MACE-MPA-0 (machine-learned potential) gives Hf5TaSiC3 [P3m1, trigonal] an E_f of -0.54 eV atom⁻¹. r2SCAN predicts that NaHg2GaO4 [I-42m] has an E_f of -1.14 eV atom⁻¹. r2SCAN+rVV10 predicts that Ni9ZnSb2 [I4/mmm] (I4/mmm order with 67% unlike pairs) (remark: doubtful: it includes the strain energy of another functional's geometry) has an E_f of -0.12 eV atom⁻¹. rev-vdW-DF2 gives Ge3Sb2Se3Te3 [R3m, rhombohedral] an E_f of -0.15 eV atom⁻¹. RPA@r2SCAN predicts that TiAuZn2 [P4/mmm, tetragonal] has an E_f of -0.23 eV atom⁻¹. PET-OMat-S (machine-learned potential) gives LaYNi4Ga2 [P-6m2, hexagonal] an E_f of -0.53 eV atom⁻¹. r2SCAN predicts that IrAl7 [Fm-3m] has an E_f of -0.25 eV atom⁻¹. LDA predicts that Heusler Ni2VAl has an E_f of -0.41 eV atom⁻¹. RPA@r2SCAN gives Co2Ga3 [P-3m1, trigonal] an E_f of -0.22 eV atom⁻¹. LDA predicts that YAgSi [P63/mmc] has an E_f of -0.63 eV atom⁻¹. BEEF-vdW predicts that Cs2BaClI3 [Immm, orthorhombic] has an E_f of -2.02 eV atom⁻¹. MACE-MPA-0 (machine-learned potential) predicts that CuPS3 [P4_2/mnm, tetragonal] has an E_f of -0.24 eV atom⁻¹. WC gives Cu2ZnIn2S5 [Cm, monoclinic] (remark: doubtful: it includes the strain energy of another functional's geometry) an E_f of -0.54 eV atom⁻¹. PBEsol gives Ti10Mn8FeCu [I4/mmm] an E_f of -0.29 eV atom⁻¹. BLYP predicts that V4CrTe4 [I4/m, tetragonal] (remark: doubtful: it includes the strain energy of another functional's geometry) has an E_f of -0.20 eV atom⁻¹. r2SCAN-L predicts that IrCoCu2Al6 [P-3m1, trigonal] (P-3m1 order with 0% unlike pairs) (remark: doubtful: it includes the strain energy of another functional's geometry) has an E_f of -0.50 eV atom⁻¹. r2SCAN gives TiMo2Si2C5 [P3m1, trigonal] an E_f of 0.02 eV atom⁻¹. AM05 predicts that K2O [Pnma] (remark: doubtful: it includes the strain energy of another functional's geometry) has an E_f of -1.09 eV atom⁻¹. When K2O (Fm-3m) is measured, the formation enthalpy is -1.255 eV/atom (298 K, Kubaschewski thermochemical tables). BEEF-vdW gives HgS [P3m1, trigonal] (remark: doubtful: it includes the strain energy of another functional's geometry) an E_f of -0.03 eV atom⁻¹. When HgS (α, P3121) is measured, the formation enthalpy is -58 kJ/mol. MS1 predicts that Mg2SnZnSe4 [C2/m] (remark: doubtful: it includes the strain energy of another functional's geometry) has an E_f of -0.77 eV atom⁻¹. r2SCAN gives CoSnCl6 [R-3, rhombohedral] an E_f of -1.01 eV atom⁻¹. PET-OMAD-S (machine-learned potential) predicts that Hg5BeSe5Te [Pmm2, orthorhombic] has an E_f of -0.23 eV atom⁻¹. TM predicts that Mg3Ga3Si2SbO14 [P321, trigonal] (remark: doubtful: it includes the strain energy of another functional's geometry) has an E_f of -2.34 eV atom⁻¹. PET-MAD-S 1.6 (machine-learned potential) predicts that Ag3LaAs2 [P-3m1, trigonal] has an E_f of -0.55 eV atom⁻¹. MS0 gives VMo2 [I4/mmm, tetragonal] an E_f of -0.15 eV atom⁻¹. SevenNet-l3i5 (machine-learned potential) predicts that CuTiF6 [P-31c, trigonal] has an E_f of -2.70 eV atom⁻¹. r2SCAN gives Os2B3 [P6_3/mmc, hexagonal] an E_f of -0.27 eV atom⁻¹. HSE06 predicts that Ba2RuZnN [P4/mmm] has an E_f of -0.25 eV atom⁻¹. PBEsol gives ordered Sr1.5Ca1.5Zn [Pmma, orthorhombic] an E_f of -0.08 eV atom⁻¹. PBEsol predicts that Cd3Zn2Te5 [Cm] has an E_f of -0.38 eV atom⁻¹. HSE06 gives CsRb2AsO4 [I-42m, tetragonal] an E_f of -1.71 eV atom⁻¹. r2SCAN predicts that Mg2CuInSe4 [P1, triclinic] (P1 order with 54% unlike pairs) has an E_f of -0.97 eV atom⁻¹.